Calculations on a (001)-oriented surface of MnWO4 (manganese(II) tungstate) (P2/c) (slab thickness = 7.5 Å) with PW91 yield an electron affinity (EA) of 4.53 eV. With DFT-PBEsol, we obtain for a (11-20)-oriented surface of B4 magnesium selenide (slab thickness = 6.3 Å) an electron affinity (EA) of 3.31 eV. With DFT (LDA), we obtain for a (110)-oriented surface of zinc-blende indium(III) phosphide (F-43m) (slab thickness = 10.5 Å) an electron affinity (EA) of 4.47 eV. As measured, the (110) surface of InP (F-43m) has an electron affinity of 4.4 eV ((110) face, derived from the photoelectric threshold). With DFT-r2SCAN, we obtain for a 2D sheet of GaSSeTl (remark: doubtful) an electron affinity (EA) of 4.50 eV.